First-principles data

compound & space group & method & remark & ΔH_f [eV atom⁻¹] & experimental value \\
\hline
Sn4SSe3 & Pm & vdW-DF-cx & - & -0.6 & - \\
InGaO2 & P-6m2, no. 187 & AM05 & doubtful: it includes the strain energy of another functional's geometry & -1.2 & - \\
TiCo & P-6m2, no. 187 & DFT-LDA & - & -0.1 & TiCo (Pm-3m): formation enthalpy = -82.6 kJ/mol (298 K, direct synthesis calorimetry) \\
SiC & P-6m2, no. 187 & r²SCAN & - & 1.1 & SiC (cubic, beta, F-43m): formation enthalpy = -65.3 kJ/mol (298.15 K) \\